Within DFT-r2SCAN, CsCl-type ScCu is found to have a bulk resistivity at room temperature of 22 μΩ cm.

Cu [Fm-3m] (+2.25% biaxial strain in the (001) plane, other dimensions held) was studied in DFT-r2SCAN, where its bulk resistivity at room temperature equals 2 μΩ cm. When unstrained Cu (fcc, Fm-3m) is measured, the resistivity is 1.7 μΩ cm (bulk).

AlB2-type NbB₂ was studied in DFT-PBEsol, where its bulk resistivity at room temperature equals 9 μΩ cm. In the lab, it shows a resistivity of 12 μΩ cm (295 K, handbook value).

SrNa [Pm-3m] was studied in DFT-PBEsol, where its bulk resistivity at room temperature equals 7 μΩ cm.

TiN [Fm-3m] (on the lattice of TiC) was studied in DFT-r2SCAN, where its bulk resistivity at room temperature equals 26 μΩ cm. In experiments on unstrained TiN (rock-salt, Fm-3m), the resistivity is 25 μΩ cm.

B1 ZrC (under biaxial strain of +0.75% in the (001) plane) was studied in DFT-r2SCAN, where its bulk resistivity at room temperature equals 19 μΩ cm. Measurements on unstrained ZrC (cubic (A1), Fm-3m) find a resistivity of 42 μΩ cm.

Within DFT-r2SCAN, ZrHfN₂ [P6̄m2] is found to have a bulk resistivity at room temperature of 20 μΩ cm.

OsO₂ [P4₂/mnm] (pressurized to 10 GPa) was studied in DFT-PBEsol, where its bulk resistivity at room temperature equals 27 μΩ cm. When OsO2 (P42/mnm) at ambient pressure is measured, the resistivity is 60 μΩ cm (300 K).